Computed values

With PET-OMat-S+D3(BJ) (machine-learned potential), we obtain for ScSb3Se4Te2 (Cm) a cell volume per atom of 27.7 Å³/atom.
Calculations on WCo2Ni (P4/mmm) with DFT (r2SCAN) yield a cell volume per atom of 11.4 Å³/atom.
With DFT (PBEsol), we obtain for Ta2Au3 (I4/mmm) (uniaxial strain ε = +1% along [100]) a cell volume per atom of 17.0 Å³/atom.
With DFT (PBEsol), we obtain for Mg2ZnAl (P4mm) a cell volume per atom of 18.4 Å³/atom.
With AM05, we obtain for CsRbSrH4 (Cmcm) a cell volume per atom of 25.4 Å³/atom.
Calculations on FeTi2BiO6 (I4mm) with DFT (PBEsol) (remark: doubtful) yield a cell volume per atom of 13.7 Å³/atom.
Calculations on BaNiPb3 (I4mm) with DFT (PBEsol) yield a cell volume per atom of 27.3 Å³/atom.
With DFT (r2SCAN), we obtain for PdAg2Se (Cmcm) ((001) biaxial strain, ε = -1.5%) a cell volume per atom of 18.4 Å³/atom.
Calculations on SrCaIr2O6 (C2/m) with SevenNet-0 (machine-learned potential) yield a cell volume per atom of 12.1 Å³/atom.
Calculations on CaTiCl6 (R-3m) with hybrid DFT (HSE06) yield a cell volume per atom of 38.2 Å³/atom.
With DFT (r2SCAN), we obtain for ZrTiIr4Cu2 (P4/mmm) (+2% biaxial strain in the (100) plane) a cell volume per atom of 14.7 Å³/atom.
With r2SCAN+D3(BJ), we obtain for C18H12N4 (P-1) (remark: doubtful: the cell isn't fully relaxed) a cell volume per atom of 10.5 Å³/atom. In the lab, C18H12N4 (P-1) shows a volume of 11.19 Å³/atom (295 K, diffraction).
With rVV10, we obtain for C4H4N6S2 (C2/c) (at 4 GPa) a cell volume per atom of 9.8 Å³/atom. When C4H4N6S2 (C2/c) at ambient pressure is measured, the volume is 11.82 Å³/atom (293 K, diffraction).
With MEAM (force field), we obtain for CoNi3 (P-6m2) ((0001) biaxial strain, ε = +1%) a cell volume per atom of 11.1 Å³/atom.
With HSE06+D3(BJ), we obtain for TiSnTaS6 (R3) ((0001) biaxial strain, ε = +1.6%) a cell volume per atom of 20.4 Å³/atom.
With DFT (PBEsol), we obtain for SrCaAsN (Cmcm) a cell volume per atom of 21.1 Å³/atom.
Calculations on Ba3Al2GeSi (Imm2) with optPBE-vdW yield a cell volume per atom of 32.0 Å³/atom.
With DFT (r2SCAN), we obtain for FePt2Ni4 (C2/m) a cell volume per atom of 12.4 Å³/atom.
With DFT (LDA), we obtain for Rb2Pt3S4 (Fmmm) a cell volume per atom of 23.2 Å³/atom. In experiments on it, the volume is 25.59 Å³/atom (diffraction).
With DFT (LDA), we obtain for NaHTe (P4/nmm) a cell volume per atom of 23.4 Å³/atom.
With MACE-MPA-0 (machine-learned potential), we obtain for Mo2Ir3 (P3m1) (at 12 GPa) a cell volume per atom of 14.3 Å³/atom.
Calculations on MoNi5 (P-62m) with EAM (force field) yield a cell volume per atom of 11.6 Å³/atom.
With SevenNet-l3i5 (machine-learned potential), we obtain for Ti5In2Sn (I4/mmm) a cell volume per atom of 18.6 Å³/atom.
Calculations on TiCu2Ga5 (I4/mmm) ((001) biaxial strain, ε = +1%) with DFT (PBEsol) yield a cell volume per atom of 14.4 Å³/atom.